Calculated properties

| Formula | Symmetry | Case | Functional | Remark | Result | experimental value |
|---|---|---|---|---|---|---|
| Mn2AlBi | Pmn2_1 | - | PET-OMat-S (machine-learned potential) | - | softest optical mode frequency at q = 0 (negative if unstable) 31.82 cm-1 | - |
| HfZr2S6 | - | two-dimensional crystal | DFT (PBEsol) | - | a-axis length 3.620 angstrom; length of lattice vector b 18.80 angstrom; average nearest-neighbor distance 2.536 angstrom; geometric thickness (center to center of the outermost atoms) 2.909 angstrom; minimum distance from Hf to its nearest neighbors 2.524 angstrom; maximum distance from Hf to its first-shell neighbors 2.531 angstrom | - |
| ZrWN2 | R-3m | - | DFT (PBE) | - | ρ 11.36 g/cm3; average nearest-neighbor distance 2.214 angstrom; a-axis length 3.184 angstrom; c lattice constant 15.14 angstrom; average of the 6 shortest interatomic distances from the W site 2.199 angstrom | - |
| Al2AsSb | R3m | - | WC | - | CBM effective mass 0.10 m0 | - |
| HfZrO4 | Pc | - | SCAN | - | harmonic mean of the directional hole effective masses 1.971 m0 | - |
| wurtzite ZnSe | P63mc | +1.5% biaxial strain in the (0001) plane | PET-MAD-S 1.6 (machine-learned potential) | - | V/N 23.3 Å³ per atom | unstrained ZnSe (P63mc): volume 22.39 Å³/atom (diffraction) |
| PbSiC2 | P3m1 | - | DFT (r2SCAN) | - | V/N 14.1 Å³ per atom | - |
| FeTeSe | Pmn2_1 | - | DFT (PBE) | - | calculated energy gap 0.17 eV | - |
| ZrSi3O8 | Fmm2 | +3% biaxial strain in (100), no Poisson relaxation | CHGNet 0.3.0 (machine-learned potential) | - | strain energy 23.39 meV/atom; avg. in-plane stress (+ = tension) 5.804 GPa | - |
| La3Au4 | R-3 | - | DFT (r2SCAN) | - | V/N 25.7 Å³ per atom | - |
| RbCdF3 | Pm-3m | - | DFT-LDA | doubtful | ρ 5.237 g/cm3; average nearest-neighbor distance 2.341 angstrom; a-axis length 4.324 angstrom; average of the 6 shortest interatomic distances from the Cd site 2.162 angstrom | density 4.971 g/cm³ (perovskite (cubic), 298 K, X-ray), a = 4.398 Å (cubic perovskite, x-ray diffraction) |
| AuCuSn2 | P-3m1 | - | optB88-vdW | - | softest optical mode frequency at q = 0 (negative if unstable) 79.65 cm-1 | - |
| CuPt-ordered GaAlAs2 | - | at a pressure of 1 GPa | DFT-LDA | - | V/N 22.0 Å³ per atom | - |
| L12 LuAl3 | - | +2% biaxial strain in (001), no Poisson relaxation | PET-OMAD-S (machine-learned potential) | - | softest optical mode frequency at q = 0 (negative if unstable) 147.5 cm-1 | - |
| GeSiO4 | Cmmm | +2% uniaxial strain along [010] | DFT (PBEsol) | - | a-axis length 6.075 angstrom; length of lattice vector b 6.252 angstrom; c lattice constant 2.770 angstrom; ρ 5.199 g/cm3; average nearest-neighbor distance 1.813 angstrom; minimum distance from Si to its nearest neighbors 1.802 angstrom | - |
| SrMg2P2 | P-3m1 | in the SrMg2As2 lattice | SCAN | - | harmonic mean of the directional hole effective masses 0.377 m0 | - |
| chalcopyrite AgGaSe2 | - | biaxial ε∥ = +3%, (001) plane | DFT (PBEsol) | - | a-axis length 6.102 angstrom; c lattice constant 10.64 angstrom; ρ 5.625 g/cm3; average nearest-neighbor distance 2.491 angstrom; minimum distance from Ag to its nearest neighbors 2.631 angstrom; maximum distance from Ag to its first-shell neighbors 2.631 angstrom | unstrained AgGaSe2 (I-42d): a = 5.99 Å (powder X-ray diffraction); unstrained AgGaSe2 (chalcopyrite, I-42d): density 5.84 g/cm³ (X-ray) |
| γ-CuBr | F-43m | +1.6% uniaxial strain along [110], other dimensions held | DFT (PBEsol) | - | softest optical mode frequency at q = 0 (negative if unstable) 136.1 cm-1 | - |
| TiCoCuAl | P4mm | biaxial ε∥ = +1.6%, (001) plane | DFT (PBEsol) | - | V/N 12.9 Å³ per atom | - |
| ZnSiN2 | R3m | biaxial ε∥ = +0.8%, (0001) plane | PET-OMAD-S (machine-learned potential) | - | softest optical mode frequency at q = 0 (negative if unstable) 177.2 cm-1 | - |
| NbTaC2 | P4/mmm | - | DFT (PBEsol) | - | elastic Debye temperature θD 665.0 K | - |
| MnNi4 | R-3m | - | MACE-MPA-0 (machine-learned potential) | - | elastic tensor component C44 70.87 GPa; Poisson's ratio from the Hill-averaged bulk and shear moduli 0.298; longitudinal sound velocity vl (polycrystalline) 5.622 km/s; transverse wave speed cT in a polycrystalline solid 3.016 km/s; elastic Debye temperature θD 449.6 K | - |
| ZrC | P6_3/mmc | at a pressure of 15 GPa | r²SCAN+rVV10+SOC | - | calculated energy gap 0.00 eV | - |
| Y3Sc2GaN6 | P2/m | - | DFT-LDA | doubtful: it includes the strain energy of another functional's geometry | formation energy -1.79 eV per atom | - |